Calculated properties

1. Mg3IrFeO6 (R-3c): r2SCAN largest spin moment on one atom 4.020 μB
2. InGa3P4 (P3m1): GW (G₀W₀@PBE) calculated smallest direct gap 1.634 eV
3. Co (Fm-3m): RPBE volume 11.2 Å³/atom [experimental value: volume = 11.13 Å³/atom (diffraction)]
4. In₃P₂Sb (I-4m2): PBE+D3(BJ) formation energy -0.12 eV/atom
5. Cu₂GaMnSe₄ (I-4), under uniaxial strain of -1% in the [001] direction: LDA magnetic moment 0.50 μB/atom
6. Zn3S2Se (I-4m2), -1.5% biaxial strain in the (001) plane, other dimensions held: HSE06@PBE calculated smallest direct gap 2.973 eV
7. TiS2 (P63/mmc), -1% uniaxial strain along [0001]: GFN1-xTB (tight binding) (remark: doubtful: it relaxed to a cell whose proportions differ from the given one's by over 8%) energy relative to the unstrained cell 0.486 meV/atom, uniaxial stress, positive in tension -0.923 GPa
8. Si₈Ti₇Zr (Amm2), -2.4% biaxial strain parallel to (100): PBEsol lattice constant a 3.725 Å, lattice constant b 14.60 Å, lattice constant c 8.462 Å, density 4.699 g/cm³, mean distance to the nearest neighbour 2.591 Å, shortest distance from Si to its first shell of neighbours 2.535 Å